Crystal, Symmetry, System, measured, Method, Volume per atom [Å³/atom]
CaAg₂S₂, I4/mmm, -, -, SevenNet-0 (machine-learned potential), 21
K₂AgSbO₄, I4̄, "biaxial ε∥ = -2%, (001) plane", -, DFT-LDA, 17
CaMgBiI, R3̄m, -, -, PET-MAD-S 1.6+D3(BJ) (machine-learned potential), 34
trigonal elemental selenium, -, "biaxial ε∥ = -3%, (0001) plane", unstrained Se (P3121): volume 26.10 Å³/atom (diffraction), rev-vdW-DF2, 24
CdSnAs2, P-4m2, -, -, LAK, 30
CdSiF6, R-3, -2% biaxial strain in the (10-10) plane, -, r2SCAN meta-GGA, 12
NbIrP, P6̄2m, -, -, r2SCAN meta-GGA, 15
1T-hafnium(IV) selenide, P3̄m1, +1.6% strain applied along the [11̄00] axis, -, DFT-LDA, 23
TaMo₅Pt₂, P4̄m2, -, -, r2SCAN meta-GGA, 16
Hf₂InN, R3m, -, -, r2SCAN meta-GGA, 17
ordered In₀.₂₅Ga₀.₇₅Sb₀.₂₅As₀.₇₅, Amm2, under 1 GPa, -, DFT (PBEsol), 25
CdAlSiN3, P21, -, -, SevenNet-l3i5 (machine-learned potential), 12